| Formula | Space group | System | Method | Remark | Result | lab value |
|---|---|---|---|---|---|---|
| TiCo2P2 (titanium cobalt phosphide) | #139 | at the lattice parameters of ZrCo2P2 | PBEsol+SOC | - | density of states within about 0.2 eV of the Fermi level 0.653 states/eV per atom; largest spin moment on one atom 0.463 μB; largest orbital moment on one atom, in size 0.016 μB | - |
| Sn2PtS3Se3 | #156 | at 3 GPa | CAM-B3LYP | doubtful: the step to a band edge, which was taken from another method's bands, may not hold here | calculated band gap 3.17 eV | - |
| TiRh | P4/mmm | -3% uniaxial strain along [001] | DFT-r2SCAN | doubtful: the average over energy may be far from the value at the Fermi level itself, and can even change the other way | density of states within about 0.2 eV of the Fermi level 1.257 states/eV per atom | - |
| MnCo4Al2Ga intermetallic | #47 | - | DFT-PBEsol | - | density of states within about 0.2 eV of the Fermi level 0.492 states/eV per atom; spin polarisation near the Fermi level 54.82 %; shear modulus (Hill average) 103.1 GPa; Young's modulus (Hill average) 263.7 GPa; largest spin moment on one atom 2.773 μB; Poisson's ratio (Hill average) 0.279 | - |
| SeO2 (selenious anhydride) | #135 | uniaxial [100] strain of -2.4% | GW (G0W0 from r2SCAN) | - | calculated smallest direct gap 5.583 eV; median energy of the optical transitions 8.989 eV | - |
| Li2Ga2O3Te | #5 | - | DFT-PBEsol | doubtful | hole mass (harmonic mean over directions) 1.375 m_e | - |
| ScOBr (scandium oxide bromide) | #12 | - | rVV10 | - | volume 20.0 Å³/atom | ScOBr (Pmmn): volume = 20.36 Å³/atom (293 K, diffraction) |
| MgZr3C (magnesium zirconium carbide) | #221 | - | MACE-MPA-0 (machine-learned potential) | without LO-TO splitting | highest zone-center phonon frequency 334 cm-1 | - |
| In4NP2As | C2 | - | DFT-PBEsol | - | formation energy -0.07 eV/atom | - |
| MnB4 (manganese tetraboride) | #58 | uniaxial [100] strain of +2.25% | r2SCAN+rVV10 | - | density of states within about 0.2 eV of the Fermi level 0.121 states/eV per atom; spin polarisation near the Fermi level -19.81 %; largest spin moment on one atom 0.703 μB | - |
| Cd2Zr3O8 (cadmium zirconium oxide) | #12 | (010) plane strained biaxially by +1.5% | DFT-r2SCAN | - | volume 14.6 Å³/atom | - |
| Ba2SrFeO6 (barium strontium iron oxide) | #87 | - | DFT-r2SCAN | - | net magnetic moment 0.40 μB/atom | - |
| CsRbHg2SbP | P-3m1 | - | AM05 | - | formation energy -0.40 eV/atom | - |
| KBa2O6I | #148 | - | revTPSS | - | mean electron effective mass 0.55 m_e | - |
| CrPd2Au6 intermetallic | #12 | - | DFT-PBEsol | - | net magnetic moment 0.43 μB/atom | - |
| Ta5TiGa2C2 | Amm2 | - | DFT-HSE06 | - | formation energy -0.66 eV/atom | - |
| ThBi intermetallic | #166 | - | HSEsol | - | density of states within about 0.2 eV of the Fermi level 0.778 states/eV per atom; mean Fermi velocity 6.949 10⁵ m/s | - |
| MnP-type molybdenum monoarsenide | - | - | DFT-PBEsol | doubtful: two programs disagree under PBEsol | extinction coefficient at 589 nm 2.243 | - |
| NiAs-type ScTe | P63/mmc | - | MS1 | doubtful | mean Fermi velocity 3.275 10⁵ m/s | - |
| ScCr5N6 (scandium chromium nitride) | #12 | at 4 GPa | DFT-PBEsol | - | net magnetic moment 0.89 μB/atom | - |
| SrCoSb (strontium cobalt antimonide) | #194 | - | rVV10 | - | calculated band gap 0.00 eV | - |
| Mn6CO2 | #162 | at 10 GPa | DFT-HSE06 | - | density of states within about 0.2 eV of the Fermi level 0.276 states/eV per atom; spin polarisation near the Fermi level -88.83 %; largest spin moment on one atom 3.986 μB | - |
| C10H14N4NiO10 | #2 | at 2 GPa | HSEsol | doubtful | mean electron effective mass 6.02 m_e | - |
| CSe2 (carbon diselenide) | #33 | - | rVV10 | - | energy relative to the Pnma structure 5.69 meV/atom | - |
| SnPdTe3Se | #156 | (0001) plane strained biaxially by +0.75% | DFT-r2SCAN | - | volume 27.1 Å³/atom | - |
| D022 VPd3 | - | - | DFT-PBEsol | not the ground state | density of states within about 0.2 eV of the Fermi level 0.833 states/eV per atom; mean Fermi velocity 2.907 10⁵ m/s; spin polarisation near the Fermi level 22.75 %; largest spin moment on one atom 0.372 μB | - |
| CrPt4 | I4/m | - | DFT-r2SCAN | not the ground state | density of states within about 0.2 eV of the Fermi level 1.270 states/eV per atom; spin polarisation near the Fermi level 37.38 %; largest spin moment on one atom 3.074 μB | - |
| VNiGe (vanadium nickel germanide) | #187 | - | DFT-HSE06 | - | calculated band gap 0.00 eV | - |
| VGa2 intermetallic | #70 | - | MACE-MPA-0 (machine-learned potential) | without LO-TO splitting | highest zone-center phonon frequency 227 cm-1 | - |
| Ca2Rh intermetallic | #139 | - | DFT-PBEsol | doubtful | mean Fermi velocity 5.627 10⁵ m/s | - |
| Pb4Sb2S | I4/mmm | - | PET-MAD-S 1.6 (machine-learned potential) | without LO-TO splitting | highest zone-center phonon frequency 216 cm-1 | - |
| TaW3Cu2 intermetallic | #65 | ε = +3% along [010], all other strain components zero | DFT-PBEsol | - | density of states within about 0.2 eV of the Fermi level 0.705 states/eV per atom; energy relative to the unstrained cell 14.60 meV/atom; uniaxial stress, positive in tension 10.42 GPa | - |